First-principles data

According to PBEsol, HgMgSeTe (space group R3m, No. 160) has an elastic modulus C33 of 61.00 GPa, an elastic modulus C44 of 11.15 GPa, a ν_VRH of 0.354, a polycrystalline longitudinal sound velocity of 3.201 km s⁻¹, a speed of sound (shear waves, polycrystal) of 1.523 km s⁻¹ and an elastic Debye temperature θD of 163.3 K.

According to r²SCAN, CuAl7 (space group C2/m) has a cell parameter a of 9.651 Å, a lattice constant b of 5.587 Å, a lattice constant c of 4.798 Å, a volumetric mass density of 3.435 g/cm³, an avg. NN distance rNN of 2.745 Å and a conventional unit-cell parameter β of 109.4 degrees.

According to PET-OMAD-S (machine-learned potential), SnSiC2 (space group R3m) has a formation enthalpy of 0.55 eV atom⁻¹.

According to rev-vdW-DF2, ScBN₂ (space group P6̄m2, No. 187) (with the lattice vectors of AlBN₂) has a DOS within ~0.2 eV of EF of 0.433 states/eV per atom.

According to PBEsol, ordered Zr₀.₅Ti₀.₅S₂ (space group P4̄m2, No. 115) has a formation enthalpy of -1.21 eV atom⁻¹.

According to PBEsol, molybdenum monophosphide (space group P6₃/mmc, No. 194) (+2% (0001) biaxial strain) has a lowest zone-center optical phonon frequency (negative if imaginary) of 175.8 1/cm.

According to GW (G₀W₀@PBE), tetragonal strontium dicarbide (uniaxial strain ε = +3% along [110]) has a calculated Eg of 3.61 eV.

At the PBEsol level, WRuO₄ (space group Cmmm, No. 65) (+1% (010) biaxial strain) shows a DOS within ~0.2 eV of EF of 0.470 states/eV per atom, an energy difference ΔE with respect to the unstrained lattice of 4.212 meV per atom and an average of the two in-plane principal stresses (tension taken as positive) of 6.445 GPa.

At the LAK level, A-type Lu2O3 (space group P-3m1) (-0.75% biaxial strain in the (0001) plane) shows a volume of 13.0 A^3/atom. Measurements on unstrained Lu2O3 (I213) find a volume of 14.02 Å³/atom (diffraction).

At the HSEsol level, a two-dimensional crystal of InScS₃ shows a calculated Eg^dir of 3.534 eV.

According to PBE+D3, Cd3HgS3Se (space group Pm) has an electron effective mass m* of 0.08 m₀.

At the HSE06@PBE level, Zr3Ge3N8 (space group R3) shows a calculated Eg^dir of 3.466 eV.

According to PBEsol, manganese metagermanate ilmenite (P = 10 GPa) has a calculated Eg^dir of 1.279 eV.

According to PBEsol, B1 zinc(II) oxide (uniaxial strain ε = +1% along [110]) has a lowest zone-center optical phonon frequency (negative if imaginary) of 219.3 1/cm.

At the PBEsol level, CeHf (space group R3̄m, No. 166) shows a volume of 23.4 A^3/atom.

At the SevenNet-0 (machine-learned potential) level, Hf₂TiN₂ (space group R3m, No. 160) shows a lowest zone-center optical phonon frequency (negative if imaginary) of 68.88 1/cm.